DFT results

Task: estimate the RS-DDH result for Na5HBr3F [Cm, #8].
Answer: theoretical E_gap 6.51 eV

Task: estimate the DFT-PBEsol result for ZnHfAs2 [R-3m, #166].
Answer: density of states N(E) averaged over approximately EF ± 0.2 eV 0.316 states/eV per atom and average Fermi velocity 5.923 10⁵ m/s

Q: What does DFT-HSE06 give for Mg2YNi2 [I4/mmm, #139]?
A: The lowest zone-centre optic mode frequency (negative when imaginary) is 92.47 cm^-1.

Q: What does DFT-r2SCAN give for In2CuGa3O6 [C2/m, #12] (+1.5% (001) biaxial strain)?
A: The theoretical E_gap is 0.00 eV.

Task: estimate the HSE06+D3(BJ) result for ScIn3O4Cl2Br2 [Fmm2].
Answer: V/N 19.6 Å³/atom

Task: estimate the r2SCAN+D3(BJ) result for BaVSbO6 [P312, #149].
Answer: electron effective mass m* 1.09 m_e

Q: What does DFT-r2SCAN give for ScCu2GaO4 [P-3m1] (remark: doubtful)?
A: The harmonic average of the effective mass of holes over crystal directions is 2.367 m_e.

Q: What does DFT-HSE06 give for Hg2Cu3 [C2/m, #12]?
A: The theoretical E_gap is 0.00 eV.

Q: What does DFT-r2SCAN give for BaMgAsBr [P4/nmm, #129] (+2% (110) biaxial strain)?
A: The V/N is 30.4 Å³/atom.

Q: What does MACE-MPA-0+D3(BJ) (machine-learned potential) give for BeCd5Te6 [R3, #146]?
A: The V/N is 32.4 Å³/atom.

Task: estimate the EAM (force field) result for CuTaAl6 [P4/mmm].
Answer: V/N 16.0 Å³/atom

Measurements on unstrained Ba3V2O8 (R-3m) find a static permittivity of 11.3 (polycrystal, microwave dielectric measurement).
Q: What does DFT-r2SCAN give for Ba3V2O8 [R-3m] (-1.5% biaxial strain in the (0001) plane, other dimensions held)?
A: The ε(0) is 16.6.

Q: What does TM give for Ta5Al [Cmmm, #65]?
A: The theoretical E_gap is 0.00 eV.

Task: estimate the rVV10 result for Sb2AsBi9 [P1].
Answer: volumetric mass density 8.528 g/cm^3, mean nearest-neighbor separation 3.008 Å, cell parameter a 6.627 Å, b-axis lattice constant 7.958 Å, unit cell dimension c 9.074 Å and d_avg (Bi site to first-shell neighbours) 3.075 Å

Task: estimate the PET-OMAD-S+D3(BJ) (machine-learned potential) result for Rb4HgSb2 [R-3m, #166].
Answer: formation energy -0.41 eV per atom

In the lab, CdSe0.6Te0.4 (hexagonal, P63mc) shows a band gap of 1.55 eV (film, optical absorption).
Q: What does M08-SO give for Cd5Se3Te2 [Imm2, #44]?
A: The theoretical smallest direct gap is 2.513 eV.

Task: estimate the PET-OMat-S (machine-learned potential) result for CdAlAsSe [R3m] (-1% biaxial strain in the (0001) plane).
Answer: elastic strain energy 1.801 meV per atom and average in-plane stress (σxx + σyy)/2 (tensile > 0) -1.097 GPa

Q: What does rMS-RPBEl give for MoGeO2 [R-3m, #166] (-3% axial strain in the [11-20] direction)?
A: The density of states N(E) averaged over approximately EF ± 0.2 eV is 0.335 states/eV per atom and the average Fermi velocity is 6.143 10⁵ m/s.

Q: What does DFT-HSE06 give for MgCdCu2 [Fm-3m, #225]?
A: The density of states N(E) averaged over approximately EF ± 0.2 eV is 0.233 states/eV per atom and the average Fermi velocity is 14.78 10⁵ m/s.

Task: estimate the DFT-PBEsol result for YSc5WO12 [P1, #1] (+1% (001) biaxial strain).
Answer: elastic strain energy 2.034 meV per atom and average in-plane stress (σxx + σyy)/2 (tensile > 0) 2.801 GPa

Task: estimate the DFT-HSE06 result for Pt2Mo-type MoNi2 (-4.5% (001) biaxial strain, out-of-plane dimension fixed).
Answer: density of states N(E) averaged over approximately EF ± 0.2 eV 0.396 states/eV per atom, average Fermi velocity 6.244 10⁵ m/s, elastic strain energy 104.6 meV per atom and average in-plane stress (σxx + σyy)/2 (tensile > 0) -34.90 GPa

Task: estimate the MS-B86bl result for FeSb2 [I4/mcm, #140].
Answer: density of states N(E) averaged over approximately EF ± 0.2 eV 0.473 states/eV per atom, spin polarisation in the vicinity of the Fermi level -17.50 % and maximum local spin moment 2.539 μ_B

Q: What does DFT-r2SCAN give for Co3IrNi [Cm]?
A: The total magnetic moment per atom is 1.46 Bohr magnetons per atom.

Q: What does vdW-DF2 give for Nb3IrPt2 [P4/mmm]?
A: The density of states N(E) averaged over approximately EF ± 0.2 eV is 0.790 states/eV per atom.

Task: estimate the DFT-r2SCAN result for Ga2SiO5 [Pnnm, #58].
Answer: ε(0) 8.6

Q: What does HISS give for BiMoN3 [Cmcm, #63] (-3% (001) biaxial strain) (remark: without LO-TO splitting)?
A: The maximum zone-center phonon frequency (no LO-TO splitting) is 975 cm^-1.

Q: What does DFT-PBEsol give for YCu2Si2 [I4/mmm, #139]?
A: The V/N is 15.3 Å³/atom.

Q: What does DFT-HSE06 give for Y2AlSi2 [C2/m]?
A: The theoretical E_gap is 0.00 eV.

Task: estimate the PBE0 result for hexagonal BaBr2 (-1.5% axial strain in the [1-100] direction).
Answer: theoretical smallest direct gap 5.705 eV

Task: estimate the r2SCAN+rVV10 result for HfTiMnNi [P4mm, #99] (remark: doubtful: it includes the strain energy of another functional's geometry).
Answer: formation energy -0.28 eV per atom

Q: What does DFT-PBEsol give for Hf2MoAg [P4/mmm, #123] (remark: without LO-TO splitting)?
A: The maximum zone-center phonon frequency (no LO-TO splitting) is 199 cm^-1.

Task: estimate the EAM (force field) result for Ta4NiCo [I422, #97] (+1.5% axial strain in the [001] direction).
Answer: lowest zone-centre optic mode frequency (negative when imaginary) 68.96 cm^-1